Simulation summary

| Crystal | Symmetry | System | Method | Remark | Result | expt. |
|---|---|---|---|---|---|---|
| GaTe | - | isolated sheet, under an in-plane biaxial strain of +1.6% | DFT (LDA) | - | computed energy band gap 1.39 eV | - |
| Ti4Cr3N7 | C2/m | on the lattice of Zr4Cr3N7 | DFT-PBEsol | - | net magnetic moment μ 0.50 μB per atom | - |
| MgZnTe2 | P3m1 | +2% biaxial strain in the (0001) plane, other dimensions held | PBE+D3(BJ) | - | energy relative to the unstrained structure 6.967 meV atom⁻¹; avg. in-plane stress (+ = tension) 1.782 GPa | - |
| MgLi2GeO4 | C2/m | - | DFT-PBEsol | doubtful | reciprocal of the direction-averaged inverse hole effective mass 1.190 m_0 | - |
| PtCoTi2Zr2 | C2/m | - | DFT-PBEsol | - | a 8.669 Å; cell length b 5.301 Å; cell length c 5.273 Å; calculated density 8.916 g/cc; nearest-neighbor distance averaged over all atoms 2.672 Å; cell angle beta (conventional cell) 125.1 ° | - |
| Ag2SrSi2 | I4/mmm | (001) biaxial strain, ε = +2% | DFT-PBEsol | - | V/N 20.0 A^3/atom | unstrained Ag2SrSi2 (I4/mmm): volume 20.11 Å³/atom (diffraction) |
| rhombohedral Sb | R-3m | +2.4% uniaxial strain along [0001], other dimensions held | DFT-PBEsol | - | energy relative to the unstrained structure 2.816 meV atom⁻¹; uniaxial normal stress (compression negative) 1.240 GPa | - |
| CsPb2Cl5 | I4/mcm | - | DFT (LDA) | - | reciprocal of the direction-averaged inverse hole effective mass 1.652 m_0 | - |